Simulation summary

- AuScO2 in P63/mmc, +3% biaxial strain in the (0001) plane: HSE (remark: doubtful: the step to a band edge, which was taken from another method's bands, may not hold here) calculated smallest direct gap 3.290 eV
- Hf₃V₂Se₈Te₂ in P3m1, uniaxial strain ∥ [11̄00]: -0.75%: PBE+D3(BJ) density of states within about 0.4 eV of the Fermi level 0.482 states/eV per atom, spin polarisation near the Fermi level 54.05 %, largest spin moment on one atom 1.328 μB, energy relative to the unstrained cell 0.329 meV/atom, uniaxial stress, positive in tension -0.590 GPa
- anatase TiO₂ in I4₁/amd, (110)-plane biaxial strain: -3%: r2SCAN+rVV10 (remark: doubtful) hole mass (harmonic mean over directions) 1.391 m_e [experiment: unstrained TiO2 (anatase, I41/amd): hole mass = 0.8 m_e]
- CsRbSnCl₆ (cesium rubidium tin chloride) in F4̄3m: GGA-PBE bulk modulus 9 GPa
- La₂ScRuO₆ (lanthanum scandium ruthenium oxide) in P4/mmm: GGA-PBE net moment 0.08 μB per atom
- LaB₆ (lanthanum boride) in Pm3̄m: PET-OMat-S (machine-learned potential) volume 10.2 Å³ per atom [experiment: volume = 10.26 Å³/atom (diffraction)]
- SrH₄O₃ in Pmc2₁, (100)-plane biaxial strain: +0.8%: PBE+D3(BJ) (remark: doubtful) hole mass (harmonic mean over directions) 3.247 m_e
- Sr₂CoVO₆ (strontium cobalt vanadium oxide) in P4/mmm, at a pressure of 8 GPa: DFT-LDA (remark: doubtful) largest spin moment on one atom 1.316 μB
- V₂Cu₅O₆ (vanadium copper oxide) in P1: PBE+U lattice constant a 5.329 Å, lattice constant b 5.341 Å, lattice constant c 5.792 Å
- SnGeO₄ in Cmmm, under uniaxial strain of +2.4% in the [010] direction, other dimensions fixed: PET-OMat-S (machine-learned potential) (remark: without LO-TO splitting) top optical phonon 711 cm⁻¹
- NbSnS2Se2 in P3m1: r²SCAN density of states within about 0.2 eV of the Fermi level 0.395 states/eV per atom
- Y₂TaNbO₈ (yttrium tantalum niobium oxide) in C2, uniaxial strain ∥ [010]: +3%: MACE-MPA-0 (machine-learned potential) energy relative to the unstrained cell 5.458 meV/atom, uniaxial stress, positive in tension 4.437 GPa